Task: estimate the HSE06 result for T2-MgAl2C2 [P-3m1, No. 164].
Answer: calculated smallest direct gap 3.986 eV

Task: estimate the SCAN result for body-centered cubic Mo.
Answer: calculated band gap 0.0 eV
In experiments on it, the band gap is 0 eV (a metal, no gap).

Task: estimate the PBEsol result for AlBAs2 [P-4m2, No. 115] (at 4 gigapascals).
Answer: change in volume -3.784 %

Task: estimate the vdW-DF-cx result for GaScN2 (gallium scandium nitride) [P3m1, No. 156].
Answer: volume 13 Å³/atom

Task: estimate the MACE-MPA-0 (machine-learned potential) result for CsCl-type CoGa (cell parameters taken from CoAl).
Answer: shear modulus (Hill average) 89.34 GPa, Young's modulus (Hill average) 235.4 GPa, elastic constant C11 288.0 GPa, elastic constant C12 178.0 GPa, elastic constant C44 123.7 GPa and Poisson's ratio (Hill average) 0.317

Task: estimate the PET-OMat-S (machine-learned potential) result for wurtzite ZnS (under biaxial strain of +0.8% in the (0001) plane).
Answer: volume 20 Å³/atom
Experiment gives unstrained ZnS (P63mc) a volume of 19.81 Å³/atom (diffraction).

Task: estimate the PET-OMAD-S+D3(BJ) (machine-learned potential) result for GaAlN2 (gallium aluminum nitride) [R3m, No. 160] (+1% strain applied along the [1-100] axis).
Answer: volume 11 Å³/atom

Q: What does r2SCAN+D3(BJ) give for 2H-SnS2 (under biaxial strain of -0.5% in the (0001) plane)?
A: The volume is 23 Å³/atom.

Q: What does r2SCAN give for NaCl-type RbI?
A: The volume is 51 Å³/atom.
Measurements on it find a volume of 49.21 Å³/atom (diffraction).

Task: estimate the PET-MAD-S 1.6 (machine-learned potential) result for orthorhombic FeSe2.
Answer: mean lattice thermal conductivity at 300 K 27.35 W/(m K) and mean lattice thermal conductivity at 300 K with a single isotope of each element 32.54 W/(m K)
In the lab, it shows a thermal conductivity of 7.96 W/(m K) (polycrystal, 99.7% dense, 300 K, less the electrons' part, laser flash).

Q: What does PBEsol give for marcasite-type RuAs2 [Pnnm, No. 58] (under biaxial strain of -1.5% in the (100) plane)?
A: The longest distance from Ru to its first shell of neighbours is 2.462 Å and the strain normal to the (100) plane is 1.062 %.

Q: What does SCAN give for soda niter (NaNO3) (at 7.5 gigapascals)?
A: The calculated band gap is 3.6 eV.